{"compound": "orthorhombic LaCoSi₂", "space_group": "Cmcm", "method": "DFT-PBEsol", "lattice parameter a [angstrom]": 4.107, "cell length b [angstrom]": 16.92, "unit cell dimension c [angstrom]": 4.006, "theoretical density [g/cm³]": 6.059, "avg. NN distance rNN [angstrom]": 2.504}
{"compound": "BaSr2Te3", "space_group": "P-3m1", "method": "DFT-r2SCAN", "ΔHf [eV atom⁻¹]": -2.06}
{"compound": "CdHg4Se3Te2", "space_group": "Imm2", "system": "+0.8% biaxial strain in the (001) plane", "method": "Stillinger-Weber (force field)", "E_strain [meV/atom]": 0.706, "mean in-plane stress σ∥ (positive = tensile) [GPa]": 0.463}
{"compound": "Hf2N2Se", "space_group": "P63/mmc", "method": "DFT-r2SCAN", "lattice parameter a [angstrom]": 3.616, "unit cell dimension c [angstrom]": 13.18, "theoretical density [g/cm³]": 10.32, "avg. NN distance rNN [angstrom]": 2.283, "min. NN distance for Hf [angstrom]": 2.131}
{"compound": "trigonal SrV₂PdS₈", "space_group": "P3̄", "method": "DFT-HSE06", "ΔHf [eV atom⁻¹]": -0.72}
{"compound": "tetragonal HfTiN₂S", "space_group": "I4mm", "system": "under biaxial strain of +0.5% in the (001) plane", "method": "DFT-PBEsol", "computed bandgap [eV]": 0.59}
{"compound": "kawazulite (Bi₂Te₂Se)", "system": "+3% uniaxial deformation along [11̄00], cell otherwise fixed", "observed": "unstrained Bi2Te2Se (ordered tetradymite, quintuple layers Te-Bi-Se-Bi-Te, R-3m): highest zone-centre phonon 154.6 cm⁻¹ (single crystal, 10 K, Raman scattering)", "method": "PET-OMat-S+D3(BJ) (machine-learned potential)", "remark": "without LO-TO splitting", "top zone-centre optical mode [1/cm]": 145}
{"compound": "rhombohedral MgCdZnTe₃", "space_group": "R3m", "method": "DFT-HSE06", "lowest Γ-point phonon frequency excluding acoustic modes (imaginary reported as negative) [1/cm]": 31.03}
{"compound": "orthorhombic MoNbNi", "space_group": "Ima2", "method": "SevenNet-0 (machine-learned potential)", "atomic volume [A^3/atom]": 15.0}
{"compound": "tetragonal FeCu₄S₄", "space_group": "I4̄2m", "system": "under 4.5 GPa", "method": "DFT-HSE06", "density of states within about 0.2 eV of the Fermi energy [states/eV per atom]": 0.237, "spin polarisation in the vicinity of the Fermi level [%]": 95.89, "largest atomic spin magnetic moment [μB]": 3.544}
{"compound": "orthorhombic NbWAl", "space_group": "Imma", "method": "vdW-DF-cx", "computed bandgap [eV]": 0.00}
{"compound": "trigonal Ga₂AlAs₃", "space_group": "P3m1", "system": "under 1 GPa", "method": "DFT-PBEsol", "remark": "doubtful: two programs disagree under PBEsol", "κL along the c axis at 300 K [W/m-K]": 27.77}
{"compound": "LuAl", "space_group": "Pm-3m", "method": "PET-OMat-S (machine-learned potential)", "atomic volume [A^3/atom]": 21.8}
{"compound": "AgAlS2", "space_group": "P3m1", "observed": "AgAlS2 (I-42d): band gap 3.13 eV (single crystal, room-temperature gap)", "method": "MS2", "computed Eg (direct) [eV]": 2.309}
{"compound": "9R-BaRuO3", "space_group": "R-3m", "system": "+0.8% uniaxial strain along [0001]", "observed": "unstrained BaRuO3 (R-3m): volume 13.78 Å³/atom (diffraction)", "method": "r²SCAN+SOC", "atomic volume [A^3/atom]": 13.8}
{"compound": "HfRuIrIn", "space_group": "F-43m", "method": "PBEsol+DMFT", "maximum long-time d-shell magnetic moment in the paramagnetic phase [μB]": 0.032, "maximum equal-time d-shell moment [μB]": 1.429, "effective mass enhancement": 1.097}
{"compound": "tetragonal CaCuAl₆", "space_group": "P4/mmm", "method": "GAM", "density of states within about 0.2 eV of the Fermi energy [states/eV per atom]": 0.232}
{"compound": "cubic Ba₂CeRuO₆", "space_group": "Fm3̄m", "method": "DFT-PBEsol", "remark": "without LO-TO splitting", "top zone-centre optical mode [1/cm]": 713}
{"compound": "rhombohedral MgGa₄P₄S", "space_group": "R3m", "method": "DFT-PBEsol", "ΔHf [eV atom⁻¹]": -0.57}
{"compound": "trigonal AlPSiS", "space_group": "P3m1", "method": "DFT (LDA)", "ΔHf [eV atom⁻¹]": -0.54}
{"compound": "rhombohedral Sr₂CuO₂I", "space_group": "R3̄m", "method": "DFT-r2SCAN", "atomic volume [A^3/atom]": 24.1}
{"compound": "tetragonal ordered Sn₀.₅Si₀.₅O₂", "space_group": "I4̄", "method": "DFT (LDA)", "computed bandgap [eV]": 3.30}
{"compound": "2H-niobium disulfide", "observed": "NbS2 (3-layer polytype, R3m): highest zone-centre phonon 450 cm⁻¹ (Raman spectroscopy)", "method": "HSE06+D3(BJ)", "remark": "without LO-TO splitting", "top zone-centre optical mode [1/cm]": 440}
{"compound": "triclinic ordered BaTeSe₀.₅S₀.₅", "space_group": "P1", "method": "DFT-HSE06", "remark": "doubtful: it includes the strain energy of another functional's geometry", "energy of mixing ΔE_mix (reference states: Ba₂Se₃S and Ba₂Te₃S, both in space group P1) [meV/atom]": 12.44}
{"compound": "hexagonal KAgTe", "space_group": "P6̄2m", "method": "SevenNet-l3i5 (machine-learned potential)", "Hill shear modulus [GPa]": 9.74, "E_VRH [GPa]": 26.36, "C11 [GPa]": 45.38, "C12 [GPa]": 22.47, "C13 [GPa]": 21.78, "C33 [GPa]": 46.19}
{"compound": "monoclinic aluminum vanadate", "space_group": "P2/c", "method": "DFT-PBEsol", "ΔHf [eV atom⁻¹]": -2.67}
{"compound": "orthorhombic Ca₂MgIn₃Zn₄", "space_group": "C222", "method": "PET-OMAD-S (machine-learned potential)", "Hill shear modulus [GPa]": 25.60, "E_VRH [GPa]": 65.71, "frequency of the highest optical mode at Γ in the computed cell [1/cm]": 249.4, "energy of mixing ΔE_mix (reference states: CaMg₂Zn₂ and CaIn₂Zn₂, both in space group I4/mmm) [meV/atom]": -19.95, "Poisson's ratio (Hill)": 0.283, "longitudinal sound velocity vl (polycrystalline) [km s⁻¹]": 3.942}
{"compound": "V5Au", "space_group": "Cmmm", "method": "HISS", "density of states within about 0.2 eV of the Fermi energy [states/eV per atom]": 0.484, "Hill shear modulus [GPa]": 71.82, "E_VRH [GPa]": 193.8, "Poisson's ratio (Hill)": 0.349, "longitudinal sound velocity vl (polycrystalline) [km s⁻¹]": 5.794, "transverse wave speed cT in a polycrystalline solid [km s⁻¹]": 2.788}
{"compound": "rhombohedral Ba₂CdTeO₆", "space_group": "R3̄", "system": "under biaxial strain of +3.6% in the (0001) plane", "observed": "unstrained Ba2CdTeO6 (Fm-3m): highest zone-centre phonon 745 cm⁻¹ (powder, Raman)", "method": "DFT-r2SCAN", "remark": "without LO-TO splitting", "top zone-centre optical mode [1/cm]": 674}
{"compound": "orthorhombic TiRh", "space_group": "Cmcm", "observed": "TiRh (phase not stated): formation enthalpy -143 kJ/mol, or -0.741 eV/atom (calorimetry at 1400 K, high-temperature mixing calorimetry)", "method": "DFT-PBEsol", "ΔHf [eV atom⁻¹]": -0.76}
{"compound": "orthorhombic TiAg", "space_group": "Pmma", "method": "PBEsol+DMFT", "maximum long-time d-shell magnetic moment in the paramagnetic phase [μB]": 0.668, "maximum equal-time d-shell moment [μB]": 1.796, "effective mass enhancement": 1.644}
{"compound": "CuAu-ordered GaAlN2", "space_group": "P-4m2", "system": "at 10 GPa", "method": "r²SCAN+D3(BJ)", "computed bandgap [eV]": 3.77}